According to r²SCAN, the Ca-Au compound CaAu5 [P6/mmm, no. 191] has a volume of 20.6 Å³ per atom.
At the HSE level, Al4As3GaN2 [I-4m2, no. 119] (under 3 GPa) shows a volume of 16.4 Å³ per atom.
According to r²SCAN, ordered Mg2Sc3Hf0.5Zr0.5 [I4/mmm, no. 139] has a volume of 23.5 Å³ per atom.
According to r²SCAN, molybdenum mononitride [Pnma, no. 62] has a volume of 10.1 Å³ per atom. Experimentally, MoN (P63mc) has a volume of 10.01 Å³/atom (diffraction).
At the PET-OMat-S (machine-learned potential) level, Os2Ni9As (osmium nickel arsenide) [P4/mmm, no. 123] shows a volume of 11.7 Å³ per atom.
At the MACE-MPA-0 (machine-learned potential) level, Nb3GaN (niobium gallium nitride) [Cmcm, no. 63] (biaxial ε_∥ = +1.6%, (001) plane) shows a volume of 14.7 Å³ per atom.
At the r²SCAN+D3(BJ) level, Au6Al [R-3] (at 20 GPa) shows a volume of 15.4 Å³ per atom.
According to r²SCAN, Ca2IrO4 (calcium iridium oxide) [I4/mmm, no. 139] has a volume of 12.9 Å³ per atom. In the lab, Ca2IrO4 (P-62m) shows a volume of 11.70 Å³/atom (diffraction).